We ran r²SCAN+rVV10 on K3MnFeS4 (space group P212121) and found that its mass density is 2.65 g/cm^3, its formation energy ΔE$_{cp}$ relative to the most competing phases is -43 meV per atom and its E$_{coh}$ is 3.86 eV atom⁻¹. We ran r²SCAN+rVV10 on tetragonal Bi$_{2}$CaS$_{4}$ (space group I$\bar{4}$2d, #122) and found that its total magnetic moment per atom is 0.00 μB/atom. We ran r²SCAN+rVV10 on tetragonal HgLiCl$_{3}$ (space group I$\bar{4}$m2, #119) and found that its mean atomic volume is 23.8 A^3/atom. We ran r2SCAN meta-GGA on orthorhombic Sn$_{2}$Mg$_{3}$Li$_{2}$ (space group Ibam, #72) and found that its mean atomic volume is 22.3 A^3/atom. When orthorhombic Pt$_{2}$Th (space group Pnma, #62) is calculated with DFT (PBE), the ΔH$_{f}$ is -1.11 eV atom⁻¹. When monoclinic bismuth dioxide (space group P2/c, #13) is calculated with r2SCAN meta-GGA, the computed band gap is 0.53 eV. As measured, BiO2 (C2/c) has an optical gap of 2.0 eV (at an unstated temperature). We ran r2SCAN meta-GGA on LiBS2 (space group I-42d) and found that its modulus of elasticity in shear is 41.5 GPa and its E-modulus is 105 GPa. We ran r2SCAN meta-GGA on SrLaNi10 (space group P6/mmm) and found that its ΔH$_{f}$ is -0.11 eV atom⁻¹. When tetragonal BeLiAs (space group P4/nmm, #129) is calculated with HSE06 hybrid DFT, the total magnetic moment per atom is 0.00 μB/atom. We ran r2SCAN meta-GGA on Lu2Co2AlSi3 (space group Cm) and found that its mass density is 7.91 g/cm^3, its formation energy ΔE$_{cp}$ relative to the most competing phases is 48 meV per atom, its E$_{coh}$ is 5.13 eV atom⁻¹ and its density of states at the Fermi level is 0.23 per eV per atom. When BaCO3 (space group R3m) is calculated with r2SCAN meta-GGA, the electronic dielectric permittivity ε$_{el}$ (r2SCAN meta-GGA) is 2.77. We ran r2SCAN meta-GGA on orthorhombic Cu$_{3}$K$_{4}$O$_{4}$ (space group Immm, #71) and found that its largest atom-resolved magnetic moment is 0.49 μ_B, its saturation magnetization is 0.00 T and its lowest energy among non-FM spin configurations, referenced to FM is -43 meV per magnetic atom. We ran vdW-DF-cx on BiTe (space group P-3m1) and found that its IP of the freestanding monolayer is 4.59 eV, its ΔE$_{vac}$ across an isolated layer is 0.00 eV, its computed band gap shift of the free-standing single layer relative to the bulk is 0.00 eV, its net magnetic moment per unit area of a freestanding monolayer is 0 μB per nm² and its E$_{exf}$ is 24.2 meV Å⁻². We ran r2SCAN meta-GGA on monoclinic IrPtF$_{8}$ (space group C2, #5) and found that its ΔH$_{f}$ is -1.51 eV atom⁻¹. When tetragonal Sn$_{2}$CoMnTh (space group I4/mmm, #139) is calculated with r2SCAN meta-GGA, the mass density is 9.13 g/cm^3, the E$_{coh}$ is 4.38 eV atom⁻¹ and the density of states at the Fermi level is 0.519 per eV per atom. We ran LAK on trigonal ZnMgBaP$_{2}$ (space group P3m1, #156) and found that its total magnetic moment per atom is 0.00 μB/atom.